CsCl-type GdAl(110), 5.1 Å film by PBEsol → net moment 3.67 μB/atom
Cu2Sb2Se5, neutral Sb vacancy in a sheet, 36-atom cell by HISS → density of states within about 0.4 eV of the Fermi level 0.309 states/eV per atom
CoCu3Au4In4 (P2/m) by PET-OMat-S (machine-learned potential) → transverse speed of sound in a polycrystal 1.789 km/s, elastic Debye temperature 221.9 K
cubic Hf4Co7Ge6 (Im-3m, #229), Ir dopant on a Co site (6-fold site), 1 in 14 by HSE06 → substitution energy -1.84 eV
TiMn2Al (Fm-3m), neutral Mn-on-Ti antisite, 32-atom cell by PBEsol+DMFT → largest lasting moment of a d shell in the paramagnet 2.668 μB, largest instantaneous moment of a d shell 3.057 μB
AlB2-type chromium diboride (P6/mmm, #191) by optB88-vdW → density of states within about 0.4 eV of the Fermi level 0.708 states/eV per atom, spin polarisation near the Fermi level 42.39 %, largest spin moment on one atom 1.255 μB; vs lab value: ordered moment 0.5 μB (for Cr, in a cycloidal order, by neutron scattering, on a very thin sample)
tetragonal BeAg2SnSe4(100) (I-4, #82), 8.8 Å film by PBEsol → surface energy 0.61 J/m2
PtSSe (Pm), sheet, 2 layers by r2SCAN+D3(BJ) → cleavage energy 0.46 J/m2